Crystal, Symmetry, Case, Method, Remark, Result, experimental value
TiNbCAs, P63mc, -, HSE, -, formation energy -0.97 eV/atom, -
monoclinic Cu₄GeHg₂S₈Si, Pm, -, r²SCAN, -, volume 19.6 Å³/atom, -
orthorhombic SnTaTi₂, Cmcm, -, r²SCAN+SOC, -, volume 17.9 Å³/atom, -
tetragonal AuCu₂In, P4/mmm, -, GGA-PBEsol, doubtful, mean Fermi velocity 11.14 10⁵ m/s, -
tetragonal GaMoNbSc, P4mm, +1% (110) biaxial strain, HSE, -, lowest optical phonon at the zone centre (negative if imaginary) 76.31 cm⁻¹, -
rhombohedral Cd₄HgSe₂Te₃, R3m, -, GGA-PBEsol, -, formation energy -0.38 eV/atom, -
orthorhombic BaN₃V, Cmcm, external pressure of 16 GPa, r²SCAN+SOC, -, volume 13.7 Å³/atom, -
monoclinic S₄TeZr, P2/m, -, HSE06+D3, -, lowest optical phonon at the zone centre (negative if imaginary) -60.20 cm⁻¹, -
tetragonal Ga₂Mn, P4/mmm, -, r²SCAN, -, calculated band gap 0.00 eV, -
orthorhombic RuSi (ruthenium monosilicide), Pnma, -, GGA-PBEsol, -, density 8.070 g/cm³; mean distance to the nearest neighbour 2.436 Å; lattice constant a 5.739 Å; lattice constant b 2.933 Å; lattice constant c 6.315 Å; mean distance from the Ru site to its 10 nearest neighbours 2.632 Å, RuSi (cubic): density 8.246 g/cm³
monoclinic SnC₂O₄ (tin(II) oxalate), C2/c, -, rev-vdW-DF2, doubtful: it includes the strain energy of another functional's geometry, formation energy -1.30 eV/atom, -
hexagonal Ag₄GaPt₂Si, P6̄m2, -, r²SCAN+rVV10+SOC, -, volume 16.9 Å³/atom, -
monoclinic Br₂Cs₂I₄NaRh, C2/m, -, MACE-MPA-0+D3(BJ) (machine-learned potential), -, volume 37.9 Å³/atom, -
orthorhombic AsGa₃NP, Imm2, -, GGA-PBEsol, -, bulk modulus 98 GPa, -
cubic tantalum carbide, -, -1.6% (110) biaxial strain, GGA-PBEsol, -, "density of states within about 0.2 eV of the Fermi level 0.302 states/eV per atom; mean Fermi velocity 9.659 10⁵ m/s; Drude plasma energy (mean over directions) 8.419 eV; resistivity times mean free path, ρλ (mean over directions) 6.846 10⁻¹⁶ Ω m²; mean in-plane stress, positive in tension -11.59 GPa", unstrained TaC (Fm-3m): plasma energy 7.9 eV (fit to optical phase data)
tetragonal PRu₂Si, P4/mmm, -, GGA-PBEsol, -, "elastic constant C33 442.7 GPa; elastic constant C44 132.4 GPa; Drude plasma energy (mean over directions) 6.187 eV; Drude plasma energy (in the basal plane) 6.472 eV; Drude plasma energy (along c) 5.574 eV; resistivity times mean free path, ρλ (mean over directions) 9.247 10⁻¹⁶ Ω m²", -
monoclinic Ca₄I₅P, C2/m, -, HSE, -, bulk modulus 18 GPa, -
C₂GaTi₃ MAX phase, -, -, r²SCAN, -, volume 12.5 Å³/atom, -
rhombohedral Al₄AsPSb₂, R3m, shear strain of +1.2% between the [11̄00] and [112̄0] directions, r²SCAN, -, lowest optical phonon at the zone centre (negative if imaginary) 47.13 cm⁻¹, -
trigonal SeTeTi, P3̄m1, -, rVV10, -, volume 25.6 Å³/atom, -
Ba2LaNbO6, I4/m, -, TPSS, -, calculated smallest direct gap 3.449 eV, -
rhombohedral antimony, R3̄m, -, vdW-DF, -, volume 36.0 Å³/atom, volume 30.14 Å³/atom (diffraction)
Li2InGaSe4, I-4, at 6 GPa, GGA-PBEsol, -, static dielectric constant 8.8, -
monoclinic As₃B₂Ga₂Sb, Cm, -, HSE, -, calculated band gap 0.38 eV, -
cubic IrPbV, F4̄3m, -, r²SCAN, without LO-TO splitting, highest zone-center phonon frequency 176 cm-1, -
tetragonal NbTi₃Zn₂, P4/mmm, -, PBEsol+SOC, -, calculated band gap 0.00 eV, -
monoclinic CGe₃Si₆, Cm, -1.5% [001] uniaxial strain, r²SCAN+rVV10, -, volume 18.5 Å³/atom, -
hexagonal Ba₂Ge₃Si, P6̄m2, -, PET-OMAD-S (machine-learned potential), -, formation energy -0.49 eV/atom, -
monoclinic AsCo₂S₂Sb, P2₁, +3% [001] uniaxial strain, r²SCAN+rVV10, -, "energy relative to the unstrained cell 12.07 meV/atom; uniaxial stress, positive in tension 8.158 GPa", -
monoclinic In₃S₂Se₂, C2/m, -, HSEsol, -, volume 23.1 Å³/atom, -
tetragonal Al₄InLa₂Zn₃, P4̄m2, -, r²SCAN+SOC, -, density of states within about 0.2 eV of the Fermi level 0.255 states/eV per atom, -
rhombohedral C₂Nb₂Ta, R3̄m, -, r²SCAN, -, resistivity from phonons at 300 K (in the basal plane) 19.86 μΩ cm; resistivity from phonons at 300 K (along c) 11.93 μΩ cm; electron-phonon coupling constant λ 0.409; electrons' mean free path at 300 K 8.213 nm, -